Calculated properties

Ca3RhGa3Ge2 (P-62m)
functional: HSE06 hybrid DFT
calculated band gap: 0.00 eV

triclinic Au6Cu3Ga2 (P-1)
functional: HSE06 hybrid DFT
calculated band gap: 0.00 eV

(101)-oriented tetragonal Ca5Zn4Ga surface (P4/mmm), slab thickness = 10.6 Å
functional: r²SCAN+SOC
calculated band gap: 0.00 eV

(11-20)-oriented trigonal Ni2AuInSb surface (P3m1), slab thickness = 8.5 Å
functional: HSE06 hybrid DFT
calculated band gap: 0.00 eV

AgGa4Al3 (C2/m), (010) surface, 5.8 Å film
functional: HSE06 hybrid DFT
calculated band gap: 0.00 eV

(001)-oriented L-Mg2NF surface, slab thickness = 10.0 Å
functional: HSE06 hybrid DFT
calculated band gap: 3.01 eV

monoclinic Ca2LaSbO6 (P21/c)
functional: DFT (PBEsol)
calculated band gap: 3.56 eV

(001)-oriented tetragonal NbNiGe surface (I4/mmm), slab thickness = 19.3 Å
functional: HSE06 hybrid DFT
calculated band gap: 0.00 eV

monoclinic RuAsS (P21)
functional: HSE06 hybrid DFT
calculated band gap: 1.85 eV
observed: RuAsS (arsenopyrite type, P21/c): optical gap = 1.2 eV (298 K, approximate, diffuse reflectance)

diyttrium carbide electride (R-3m)
functional: r²SCAN+SOC
calculated band gap: 0.00 eV
observed: band gap = 0 eV (metallic, no gap)

(110)-oriented tetragonal MnCoGa surface (I4mm), slab thickness = 10.4 Å
functional: DFT (PBEsol)
calculated band gap: 0.00 eV

tetragonal MnGaSi (I4/mmm)
functional: PBEsol+DMFT
calculated band gap: 0.00 eV

orthorhombic Ta2V2N3 (Fmmm)
functional: PBEsol+DMFT
calculated band gap: 0.00 eV

monoclinic Ag2BiO3 (Pc)
functional: DFT (PBEsol)
calculated band gap: 0.57 eV
observed: Ag2BiO3 (orthorhombic Pnn2): band gap = 1.25 eV (ceramic, spectroscopic ellipsometry)

monoclinic Sn4SeS3C4N4F4 (Pm)
functional: HSE06 hybrid DFT
calculated band gap: 3.42 eV

hexagonal Hf4ZnInC2 (P-6m2)
functional: HSE03
calculated band gap: 0.00 eV